First-principles data

According to HSE06, AlGaInP₃ in P3m1, no. 156 has a theoretical smallest direct gap of 2.034 eV.
At the LDA level, ZnPbTe₂ in P3m1, no. 156 shows a theoretical smallest direct gap of 1.264 eV.
At the WC level, RbPbBr3 in Pm-3m (at 2 GPa) shows a theoretical smallest direct gap of 1.084 eV.
According to HSEsol, Zn₆S₄SeTe in P3m1, no. 156 has a theoretical smallest direct gap of 1.125 eV.
At the PBEsol level, NaBiTi2O6 in Fm-3m shows a theoretical smallest direct gap of 1.741 eV. As measured, Bi0.5Na0.5TiO3 (rhombohedral perovskite, R3c) has a band gap of 3.3 eV.
According to HSE06@PBE, fluorite CdF₂ has a theoretical smallest direct gap of 5.755 eV. When it is measured, the smallest direct gap is 8.7 eV.
According to HSE06@PBE, PbRb₂O₃ in Cmc2₁, no. 36 (ε_biax = -3% in the (001) plane) has a theoretical smallest direct gap of 2.767 eV.
At the PBE level, t-HfO₂ (uniaxially strained by +1% along [001]) shows a theoretical smallest direct gap of 4.758 eV. Measurements on unstrained HfO2 (monoclinic, P21/c) find a smallest direct gap of 5.61 eV (powder, 300 K, diffuse reflectance).
According to HSE06@PBE, ZrGeSiO₆ in P2, no. 3 (under 10 GPa pressure) has a theoretical smallest direct gap of 6.502 eV.
At the SCAN level, 8H-ZnS (ε_biax = +1.6% in the (0001) plane) shows a theoretical smallest direct gap of 2.507 eV. Experiment gives unstrained ZnS (8H, P63mc) a band gap of 3.83 eV.
According to GW (G0W0@PBE), 2H-SnS2 in P-3m1 (+1% uniaxial strain along [1-100], other dimensions held) has a theoretical smallest direct gap of 2.477 eV. Experiment gives unstrained SnS2 (CdI2 type, P-3m1) a smallest direct gap of 2.88 eV (single crystal, forbidden direct transitions, optical absorption).
According to mBJ, calcite-type ScBO₃ has a theoretical smallest direct gap of 5.436 eV.
At the PBE0@PBE level, an isolated sheet of PbO (+0.5% uniaxial strain along the shortest lattice vector) shows a theoretical smallest direct gap of 4.668 eV.
At the PBE0@PBE level, C₅SiN₈ in I4̄, no. 82 shows a theoretical smallest direct gap of 5.549 eV.
According to PBEsol, NiSi₃P₄ in I4̄2m, no. 121 (ε_biax = +0.75% in the (110) plane) has a theoretical smallest direct gap of 0.419 eV.
At the r²SCAN level, SbFeO₂F₂ in C2/c, no. 15 (remark: doubtful) shows a theoretical smallest direct gap of 1.109 eV.